DFT results

PBE+D3(BJ) predicts that Cs2NaAuCl6 (I4/mmm) (+2.4% biaxial strain in the (110) plane) has a calculated E_g of 0.92 eV.

r2SCAN gives SnGe₂Si (Cm, No. 8) (remark: doubtful: so small a gap may close between the k-points) a calculated E_g of 0.04 eV.

PBEsol gives VWN₂ (Pmn2₁, No. 31) (+4.5% biaxial strain in (001), no Poisson relaxation) a calculated E_g of 0.00 eV.

PBE+D3(BJ) predicts that LiCaAlF6 (P-31c) (+1% biaxial strain in the (0001) plane) has a calculated E_g of 7.53 eV. In experiments on unstrained LiCaAlF6 (P-31c), the band gap is 12.65 eV (single crystal, synchrotron VUV reflection and luminescence excitation spectra).

rev-vdW-DF2 predicts that SnO₂ (C2/c, No. 15) has a calculated E_g of 1.10 eV. When SnO2 (P42/mnm) is measured, the band gap is 3.6 eV (bulk).

GW (G0W0 from PBE) gives cubic BSb a calculated E_g of 1.20 eV.

r2SCAN predicts that ZrSn₃Se₈ (P-3m1, No. 164) (-0.75% (0001) biaxial strain) has a calculated E_g of 0.61 eV.

WC gives C40 TaSi2 (P6422) (-2.25% biaxial strain in the (11-20) plane) a calculated E_g of 0.00 eV. In experiments on unstrained TaSi2 (P6422), the band gap is 0 eV (a metal, no gap).